Simulation summary

Q: What does DFT (r2SCAN) give for β-diplatinum silicide?
A: The density of states within about 0.2 eV of the Fermi level is 0.184 states/eV per atom.

Q: What does DFT (r2SCAN) give for strontium hexafluorozirconate [Fm-3m, no. 225]?
A: The static permittivity is 5.1.

Task: estimate the DFT (r2SCAN) result for Mg3Zn3SnO8 [C2/m, no. 12].
Answer: density 5.429 g/cm³, mean distance to the nearest neighbour 2.094 Å, lattice constant a 8.567 Å, lattice constant b 8.583 Å, lattice constant c 6.055 Å and β of the conventional cell 134.9 °

Q: What does PBEsol+DMFT give for RhInO4 [P2_1/c, no. 14]?
A: The largest lasting moment of a d shell in the paramagnet is 0.522 μB, the largest instantaneous moment of a d shell is 1.555 μB and the mass enhancement of the quasiparticles is 1.364.

Q: What does DFT (PBEsol) give for NaMoAl2F6 [Fm-3m, no. 225] (remark: doubtful)?
A: The hole mass (harmonic mean over directions) is 6.521 m_e.

Task: estimate the DFT (PBEsol) result for W2Al2S5O3 [P1, no. 1].
Answer: energy of formation -1.22 eV per atom

Task: estimate the GAM result for CdHgZn2Se4 [I-4].
Answer: volume 28.2 Å³ per atom

Q: What does DFT (LDA) give for LiAgTeBr6 [R3, no. 146] (remark: doubtful)?
A: The hole mass (harmonic mean over directions) is 1.521 m_e.

Task: estimate the DFT (r2SCAN) result for La2PtPdP2 [P-6m2, no. 187] (+1% biaxial strain parallel to (0001)).
Answer: volume 21.4 Å³ per atom

Task: estimate the DFT (PBEsol) result for InGa2Al3P6 [P3m1, no. 156].
Answer: energy of formation -0.44 eV per atom

Q: What does hybrid DFT (HSE06) give for MgMoO4 [I41/a]?
A: The calculated band gap is 3.91 eV.
Experimentally, MgMoO4 (C2/m) has an optical gap of 4.97 eV (the energy at which the edge's Urbach tails converge, from 100 to 500 K, by optical absorption, on a single crystal).

Q: What does DFT (PBEsol) give for B2 CoFe (-1% biaxial strain parallel to (111))?
A: The net moment is 2.24 μB per atom.
When unstrained CoFe (ordered CsCl type, Pm-3m) is measured, the saturation moment per atom is 2.5 μB (298 K, atomically ordered, approximate value).

Task: estimate the HISS result for TiMoN [P4/nmm, no. 129].
Answer: calculated band gap 0.00 eV

Q: What does hybrid DFT (HSE06) give for Ra2ZrSnO6 [Fm-3m, no. 225] (+1% biaxial strain parallel to (001))?
A: The calculated band gap is 5.31 eV.

Q: What does r²SCAN+D3(BJ)-ATM give for ZrNbWPd [Immm, no. 71] (-1% [010] uniaxial strain)?
A: The density of states within about 0.2 eV of the Fermi level is 0.712 states/eV per atom, the energy relative to the unstrained cell is 0.800 meV/atom and the uniaxial stress, positive in tension is -1.562 GPa.

Q: What does DFT (r2SCAN) give for ScAgGa2 [Fm-3m]?
A: The density is 6.895 g/cm³, the mean distance to the nearest neighbour is 2.838 Å, the lattice constant a is 6.554 Å and the mean distance from the Ag site to its 6 nearest neighbours is 2.838 Å.

Q: What does r²SCAN+D3(BJ)+SOC give for Mo2Si3C5 [R3m, no. 160] (-1% [0001] uniaxial strain)?
A: The calculated band gap is 0.00 eV.

Task: estimate the PET-OMat-S (machine-learned potential) result for In4GaAsP4 [Imm2].
Answer: energy of formation -0.25 eV per atom

Q: What does BEEF-vdW give for Zn2Cd4SeTe5 [P3m1, no. 156] (-1.5% biaxial strain parallel to (0001))?
A: The volume is 33.1 Å³ per atom.

Task: estimate the r²SCAN+rVV10 result for MgLu2CoO6 [R-3, no. 148].
Answer: net moment 0.10 μB per atom

Q: What does DFT (PBEsol) give for Ti2S [P63/mmc]?
A: The bulk modulus is 136 GPa.

Q: What does MACE-MPA-0+D3(BJ) (machine-learned potential) give for ordered GaP0.5Sb0.5 [R3m, no. 160]?
A: The energy of formation is -0.19 eV per atom.

Q: What does hybrid DFT (HSE06) give for ZnAl4P4S [R3m, no. 160] (lattice parameters set to ZnGa4P4S values)?
A: The calculated smallest direct gap is 3.191 eV.

Task: estimate the PBEsol+D3 result for Sr2CaO2ClBr [I4mm, no. 107].
Answer: energy of formation -2.90 eV per atom